{"formula": "Heusler Ni2TaAl", "xc": "B3LYP", "average volume per atom [Å^3/atom]": 13.4}
{"formula": "ZnCr2O4", "sg": "Fd-3m", "xc": "LAK", "formation energy from the elements [eV per atom]": -2.39, "experimental value": "formation enthalpy -1539 kJ/mol (third-law analysis of published high-temperature equilibria)"}